GeSi2N4 [Cc], Bi substituting for Ge, 1 in 4 / SCAN (remark: doubtful: it includes the strain energy of another functional's geometry) / substitution energy 5.2 eV
Mg5O10Si2Zn [C2/m] / PBE (remark: doubtful: the cell and its end members may not have kept one structure) / energy of mixing from Zn3SiO5 and Mg3SiO5 in the P4/nmm structure -0.108 meV/atom
YNiSb [F-43m] / PBEsol / volume 21 Å³/atom [experiment: volume = 20.96 Å³/atom (diffraction)]
wurtzite gallium nitride, neutral vacancy on the gallium sublattice, 36-atom cell / PBE / largest spin moment on one atom 0.440 μB
NbVO5 [Cm], (010) surface, 9.3 Å film / PET-OMat-S+D3(BJ) (machine-learned potential) / surface energy 0.8 J/m2
FeSb2, (010) film, about 10 Å thick, with As for the outermost Sb / revPBE / magnetic moment 0.5 μB/atom
CdMg2O2S2Zn [Pm] / LDA / volume 16 Å³/atom
LiBi [P4/mmm], (110) surface, 7.1 Å film / PBEsol / surface energy 0.5 J/m2
ordered In0.5Ga1.5O3 [R3], zinc substituting for gallium (site 2 of 3), 8.33% Zn / PBEsol / lattice constant a 5.142 Å / lattice constant c 13.69 Å / mean distance from the doped site to its 6 nearest neighbours 2.070 Å / change in volume per atom 0.204 %
Sn2SeS3 [P-3m1], neutral Se-on-Sn antisite (next to 4 S and 2 Se), 36-atom cell, from the pure elements / MACE-MPA-0+D3(BJ) (machine-learned potential) / formation energy 2.0 eV
S4Ti3 (0001) surface [P63/m], 5.0 Å film / PBEsol / density of states within about 0.2 eV of the Fermi level 0.917 states/eV per atom
TaC (tantalum carbide) [P3m1] / LAK / density of states within about 0.4 eV of the Fermi level 0.379 states/eV per atom
zinc-blende Si0.5Ge0.5, neutral hydrogen interstitial, 54-atom cell / r²SCAN (remark: doubtful: the moment doesn't fit the electron count, so bands are partly filled on this k-mesh) / net spin moment of the cell 0.615 μB / largest spin moment on one atom 0.016 μB
CuO (cupric oxide) [P42/mmc], (101) face, 10.3 Å film / PBEsol / work function 5.5 eV [experiment: CuO (C2/c): work function = 5.34 eV (photoemission)]
ordered PtS0.5Te0.5 [R3m], isolated sheet, 1 layer / PBE+D3(BJ) / formation energy -0.1 eV/atom
SSb2SeTe [P21/m], isolated sheet, 1 layer / HSE06 / computed smallest direct gap 1.305 eV
Co2NiSi6 [C2/m], neutral hydrogen interstitial, 36-atom cell / PBE / density of states within about 0.4 eV of the Fermi level 0.215 states/eV per atom
N2TaV (11-20) surface [P-6m2], 8.6 Å film / PBE / surface energy 2.9 J/m2
AsBiGaIn (11-20) surface [R3m], 8.9 Å film / PBE / mean distance to the nearest neighbour 2.604 Å / distance between the film's outermost nuclei 7.530 Å / shortest distance between two atoms 2.470 Å
BaSi (barium monosilicide) [Cmcm] / MACE-MPA-0 (machine-learned potential) / volume 32 Å³/atom [experiment: volume = 30.97 Å³/atom (diffraction)]
HfZrO4 [P-4m2], N substituting for O (10-fold site), 6.25% N / LDA / lattice constant a 3.568 Å / lattice constant c 5.062 Å / mean distance from the doped site to its 10 nearest neighbours 2.421 Å / change in volume per atom 0.647 %
MgInPO5 [P21/c] / RPBE (remark: doubtful: it includes the strain energy of another functional's geometry) / formation energy -2.0 eV/atom
Ta2O5 (tantalum pentoxide) [Cmmm] / HSE06 / computed widest gap near the Fermi level 3.594 eV / computed gap between filled and empty levels 3.594 eV [experiment: Ta2O5 (phase not stated): band gap = 3.9 eV]
red mercuric iodide, isolated sheet, 3 layers / PBEsol+D3(BJ) / electron affinity 4.7 eV
ilmenite cadmium metastannate (0001) surface, 19.7 Å film / PBE / electron affinity 4.6 eV
MnTe (manganese telluride) [P63/mmc], (11-20) face, 6.2 Å film / HSEsol (remark: not the ground state) / largest spin moment on one atom 4.362 μB
In (indium) [Im-3m], substitutional cadmium, 1 in 32 / BLYP (remark: doubtful: it includes the strain energy of another functional's geometry) / substitution energy 0.0 eV
ordered HfS1.2Se0.8 [P3m1], bismuth substituting for hafnium (site 4 of 5), 1 in 15 / LDA (remark: doubtful: it includes the strain energy of another functional's geometry) / substitution energy 4.7 eV
Co2Fe (0001) surface [P-3m1], 12.3 Å film / PBEsol / magnetic moment 2.0 μB/atom
SnS2 [Fd-3m] / PET-OMat-S (machine-learned potential) / volume 24 Å³/atom
MgCl2 [P42/mnm], neutral Cl vacancy, under -1% of biaxial strain in the (001) plane, 24-atom cell / PBE / mean outward shift of the defect site's first shell of neighbours -0.059 Å / largest shift of a host atom 0.112 Å
Bi2O2Se (bismuth oxyselenide) [I4/mmm], (101) face, 11.2 Å film / HSE06@PBE / ionization potential 5.1 eV [experiment: Bi2O2Se (I4/mmm): ionisation energy = 5.1 eV (n-type, valence band level)]